DFT results

Calculations on Pb5S2I6 (C2/m) with HSE06 yield a lattice constant a of 14.878 Å, a lattice constant b of 4.477 Å, a lattice constant c of 14.935 Å and a cell angle β of 98.87 degrees. In experiments on Pb5S2I6 (C2/m), a = 14.338, b = 4.437, c = 14.552 Å (single crystal, single-crystal X-ray diffraction, on the paper's own axes).